Computed values

compound & space group & system & observed & method & remark & result \\
\hline
PtNi$_{3}$Al$_{4}$(110) slab & P4/mmm, tetragonal & thickness t = 4.1 Å & - & LDA & - & electron work function 4.87 eV \\
PdTaNbS$_{6}$ & Cm, monoclinic & - & - & PBE & doubtful: it includes the strain energy of another functional's geometry & E$_{f}$ -0.85 eV/atom \\
GaAlS$_{3}$(100) slab & C2/m, monoclinic & thickness t = 7.6 Å & - & RPBE & - & ionization potential 5.83 eV \\
In$_{2}$AlAs$_{3}$ & Pm, monoclinic & - & - & r2SCAN & - & E$_{f}$ -0.46 eV/atom \\
C15b Laves phase MgCu$_{4}$Sn & - & neutral Vac$_{Cu}$, 24-site supercell & - & revTPSS & - & mean density of states in a window of roughly ±0.4 eV centred on E$_{F}$ 0.294 states/eV per atom \\
rock-salt chromium(III) nitride(110) slab & Fm-3m, cubic & thickness t = 7.2 Å & - & PET-OMat-S (machine-learned potential) & not the ground state & E$_{surf}$ 1.63 J m⁻² \\
Ta6CN2 & P312 & - & - & r2SCAN & - & V/N 13.4 Å³/atom \\
YAgSi & P-62m & (10-10) surface, 12.0 Å film & - & MACE-MPA-0 (machine-learned potential) & - & E$_{surf}$ 1.46 J m⁻² \\
HfSi & - & (100) film, about 10 Å thick, with Ti for the outermost Hf & - & PBE & - & electron work function 3.15 eV \\
B2 HfCo & - & - & - & r2SCAN & not the ground state; doubtful & magnetization M 0.47 μB/atom \\
Mg$_{2}$Ti$_{3}$SnO$_{10}$ & Cm, monoclinic & - & - & PBEsol & doubtful & conduction-band effective mass 2.67 m_0 \\
gallium(III) antimonide (GaSb) & - & - & shear modulus 35.4 GPa (zincblende, isotropic polycrystal average), Young's modulus 76 GPa (sphalerite), C11 88.34 GPa (single crystal, 300 K), C12 40.3 GPa (at 298 K, from ultrasonic wave velocities), C44 43.3 GPa (zincblende, single crystal), Poisson's ratio 0.3 (sphalerite) & PBEsol & doubtful: the k-mesh, or the interpolation on it, may be too coarse & Hill-averaged shear modulus G$_{H}$ 27.00 GPa; aggregate Young's modulus Y (VRH) 68.15 GPa; second-order elastic constant C$_{11}$ 75.44 GPa; second-order elastic constant C$_{12}$ 33.91 GPa; second-order elastic constant C$_{44}$ 32.18 GPa; VRH Poisson's ratio 0.262 \\